DFT results

Experimentally, ScAuSn (F-43m) has a volume of 22.04 Å³/atom (diffraction). According to AM05, half-Heusler ScAuSn has a mean atomic volume of 22 Å^3/atom.

According to PET-OMat-S (machine-learned potential), LaNiO2 (P4/mmm) (ε_biax = -0.8% in the (001) plane) has a mean atomic volume of 13 Å^3/atom.